Computed values

Experiment gives Sc (P63/mmc) a volume of 24.97 Å³/atom (diffraction). DFT (PBE) predicts that hcp Sc [No. 194] has a cell volume per atom of 24.6 Å^3/atom.

hybrid DFT (HSE06) gives a sheet of SnSiSSe3 a theoretical energy gap of 0.91 eV.

PBE+U gives Gd₂Ir₁₂Sb₇ [No. 174] a magnetization M of 0.67 μ_B/atom.

DFT (PBE) gives HfSi₄V [No. 38] (at the lattice parameters of HfTiSi₄) a mean nearest-neighbour (NN) spacing of 2.543 angstrom and a mean distance between the vanadium site and the 10 closest atoms of 2.654 angstrom.

PBE+U predicts that Ba₃O₆PtV [No. 167] has a formation energy of -2.42 eV/atom.

Measurements on Pt3Sc (Pm-3m) find a volume of 15.45 Å³/atom (diffraction). DFT (r2SCAN) gives Cu3Au-type Pt₃Sc a cell volume per atom of 15.8 Å^3/atom.

MACE-MPA-0+D3(BJ) (machine-learned potential) predicts that K₂LaLuTe₄ [No. 12] (remark: without LO-TO splitting) has a highest Γ-point phonon frequency of 144 cm⁻¹.

DFT (PBE) gives HgMg₆Sn [No. 123] a near-Fermi-level density of states (DOS, window half-width ≈ 0.2 eV) of 0.421 states/eV per atom.

LAK gives AlCdTe₄Tl [No. 82] an electron band mass of 0.36 m₀.

PET-OMat-S (machine-learned potential) predicts that FeO₃P [No. 160] has an elastic constant C44 of 7.95 GPa, a Poisson's ratio (Voigt–Reuss–Hill average) of 0.394, a vL (polycrystal) of 5.700 km s⁻¹, a S-wave velocity of the polycrystalline material of 2.383 km s⁻¹ and a Debye temperature ΘD from the average sound velocity of 336.5 K.

DFT (PBEsol) predicts that Sc2RuBiO6 [R3] has a theoretical energy gap of 0.00 eV.

DFT (PBEsol) gives SnSiO4 [C2221] (+1% biaxial strain in the (001) plane) a strain energy Es of -0.018 meV per atom and an average in-plane stress (tensile positive) of 0.202 GPa.

hybrid DFT (HSE06) gives ordered W₀.₅Mo₀.₅Si₂ [No. 3] (+3% biaxial strain parallel to (001)) a theoretical lowest direct bandgap of 0.834 eV.

HSEsol gives KO₆Sn₂Y [No. 38] a theoretical lowest direct bandgap of 3.883 eV.

WC gives TlNaCl2 [P4/mmm] an electron band mass of 0.53 m₀.

PET-OMat-S (machine-learned potential) gives GeP₄Si₂ [No. 11] (+2.4% biaxial strain parallel to (100)) a strain energy Es of 7.586 meV per atom and an average in-plane stress (tensile positive) of 2.290 GPa.

rev-vdW-DF2 gives S₄SnW [No. 187] a cell volume per atom of 20.1 Å^3/atom.

r²SCAN+rVV10 predicts that PtSe₄Sn [No. 164] (remark: doubtful: it includes the strain energy of another functional's geometry) has a formation energy of -0.43 eV/atom.

PBE+D3(BJ) gives AlB₂N₄Y [No. 156] a near-Fermi-level density of states (DOS, window half-width ≈ 0.4 eV) of 0.329 states/eV per atom.

Experiment gives unstrained CdSe (zinc blende, F-43m) a band gap of 1.71 eV. DFT (PBE) predicts that zinc blende CdSe [No. 216] (+1% biaxial strain parallel to (001)) has a theoretical lowest direct bandgap of 0.428 eV.

DFT (r2SCAN) predicts that Ag₅Br₄F [No. 139] (pressure: 6 GPa) has a theoretical lowest direct bandgap of 1.521 eV.

DFT (r2SCAN) predicts that CoMnO₆Y₂ [No. 187] (remark: doubtful: it includes the strain energy of another functional's geometry) has a formation energy of -2.75 eV/atom.

LAK predicts that ordered Ta₀.₅Nb₀.₅Ru [No. 123] has a formation energy of -0.39 eV/atom.

DFT (PBE) predicts that HfO₆Pb₂Ti [No. 99] has a relative energy vs. the P4/mmm polymorph of -41.87 meV per atom.

r²SCAN+D3(BJ) predicts that ReS₈V₃ [No. 25] has a near-Fermi-level density of states (DOS, window half-width ≈ 0.4 eV) of 0.164 states/eV per atom, a spin polarization near the Fermi level of -38.65 % and a highest spin moment of any atom of 0.866 Bohr magnetons.

DFT (PBE) gives GePdPtSi [No. 11] (+0.5% biaxial strain parallel to (100)) a theoretical energy gap of 0.00 eV.

DFT (PBEsol) predicts that MgPbSSe [No. 25] has a formation energy of -0.75 eV/atom.

MACE-MPA-0 (machine-learned potential) predicts that C₅Pb₆ [No. 12] has a Voigt–Reuss–Hill shear modulus of 27.68 GPa and a Young's modulus E in the Hill approximation of 73.53 GPa.

PW91 predicts that an atomically thin sheet of GaSe (+0.5% uniaxial strain along the shortest lattice vector) has an E_vac − E_CBM of 4.11 eV.

WC gives W2AlC [P63/mmc] a theoretical energy gap of 0.00 eV.

DFT (PBE) predicts that Nb₂O₈VW [No. 12] (remark: not the ground state) has a magnetization M of 0.18 μ_B/atom.

DFT (PBE) predicts that LaCo8Si5 [I4/mcm] has a cell volume per atom of 12.5 Å^3/atom.